Co2SrAs2 (I4/mmm) / PBE / V/N: 18.3 Å³/atom
AlGaAs2 (P3m1) / GFN1-xTB (tight binding) / V/N: 22.8 Å³/atom
In6Sb2AsP3 (P31m) / PBE / V/N: 30.1 Å³/atom
Si-II / SCC-DFTB (tight binding) / V/N: 16.6 Å³/atom [observed: Si (Fd-3m): volume = 20.02 Å³/atom (300 K, diffraction)]
Mo8MnCoPt2Ni4 (I4/mmm) / PET-OMat-S (machine-learned potential) / V/N: 13.7 Å³/atom
LiNa3Br4 (P-43m) / PBE / V/N: 33.3 Å³/atom
SnTiBa2O6 (Fm-3m) / MACE-MPA-0 (machine-learned potential) / V/N: 13.8 Å³/atom
Ge2SSe (Cm) / PBEsol / V/N: 20.5 Å³/atom
PdCuNiCo (Pmm2) / r2SCAN / V/N: 12.1 Å³/atom
NbTaS8 (P422) / r2SCAN / V/N: 18.9 Å³/atom
Pb2TeS (P4/mmm) / PBEsol / V/N: 29.7 Å³/atom
Sb2RuFeO6 (R3) / MACE-MPA-0 (machine-learned potential) / V/N: 13.5 Å³/atom
Co2RuNi2Si10 (Imm2) / MACE-MPA-0 (machine-learned potential) / V/N: 13.6 Å³/atom
Al2PSb (P3m1) / PBE / V/N: 25.2 Å³/atom
In (Im-3m) / PBE / V/N: 27.8 Å³/atom [observed: In (I4/mmm): volume = 25.49 Å³/atom (diffraction)]
NbP (I41md) / PET-OMAD-S (machine-learned potential) / V/N: 15.6 Å³/atom